Computed values

ThPdIn (space group P-62m) | r2SCAN meta-GGA | shear modulus: 40 GPa | Young's modulus: 106 GPa
Rb2NiO2 (space group I4/mmm, #139) | r2SCAN+U+rVV10 | shear modulus: 13 GPa | Young's modulus: 35 GPa
ordered ScSe0.5S0.5 (space group R3m, #160) | r2SCAN meta-GGA | shear modulus: 62 GPa | Young's modulus: 154 GPa
Li2GeS3 (space group Cmc21) | r2SCAN meta-GGA | shear modulus: 14 GPa | Young's modulus: 36 GPa
olivine-type Cd2GeO4 (space group Pnma) | r2SCAN meta-GGA | shear modulus: 38 GPa | Young's modulus: 104 GPa
Ti2Ta3Mo4 (space group I4/mmm) | r2SCAN meta-GGA | shear modulus: 57 GPa | Young's modulus: 156 GPa
Ca2Ni12Si7 (space group P-6, #174) | r2SCAN meta-GGA | shear modulus: 47 GPa | Young's modulus: 129 GPa
Sc2V2O7 (space group C2/m, #12) | r2SCAN+U+rVV10 | shear modulus: 54 GPa | Young's modulus: 144 GPa
Zr5Sn3C (space group P6_3/mcm, #193) | r2SCAN meta-GGA | shear modulus: 77 GPa | Young's modulus: 190 GPa
CaLa2Bi2 (space group I4/mmm, #139) | r2SCAN+rVV10 | shear modulus: 26 GPa | Young's modulus: 65 GPa
pentaniobium trisilicide (Nb5Si3) (space group I4/mcm, #140) | r2SCAN+rVV10 | shear modulus: 137 GPa | Young's modulus: 338 GPa; vs lab value: Young's modulus = 330 GPa
Li3ScI6 (space group C2, #5) | r2SCAN+rVV10 | shear modulus: 11 GPa | Young's modulus: 27 GPa
1T-stannic selenide (space group P-3m1, #164) | r2SCAN+rVV10 | shear modulus: 20 GPa | Young's modulus: 49 GPa
LiAgCl4 (space group C2/c) | r2SCAN+D4 | shear modulus: 9 GPa | Young's modulus: 22 GPa
Ni7RhSi8 (space group P-1, #2) | r2SCAN meta-GGA | shear modulus: 84 GPa | Young's modulus: 219 GPa
Pt15IrSe16 (space group Fmmm, #69) | r2SCAN meta-GGA | shear modulus: 25 GPa | Young's modulus: 71 GPa
M'-LuTaO4 (space group P2/c) | r2SCAN meta-GGA | shear modulus: 70 GPa | Young's modulus: 180 GPa
Mg15Hf48CrN16 (space group Fmm2) | r2SCAN meta-GGA | shear modulus: 79 GPa | Young's modulus: 195 GPa
Ho2Ni3Ir (space group R-3m, #166) | r2SCAN meta-GGA | shear modulus: 55 GPa | Young's modulus: 147 GPa
Y3SbTe2 (space group Immm, #71) | r2SCAN+rVV10 | shear modulus: 34 GPa | Young's modulus: 87 GPa
ErMn2O5 (space group Pbam, #55) | r2SCAN+U | shear modulus: 94 GPa | Young's modulus: 239 GPa
Ba6ZrO8 (space group I4/mmm, #139) | r2SCAN meta-GGA | shear modulus: 45 GPa | Young's modulus: 114 GPa
Y2Mg3In3 (space group Pmmm, #47) | r2SCAN+rVV10 | shear modulus: 39 GPa | Young's modulus: 96 GPa
columbite titanium(IV) oxide | r2SCAN+rVV10 | shear modulus: 96 GPa | Young's modulus: 253 GPa; vs lab value: TiO2 (P42/mnm): Young's modulus = 285.1 GPa (Hill average of measured elastic constants); TiO2 (rutile, P42/mnm): shear modulus = 115 GPa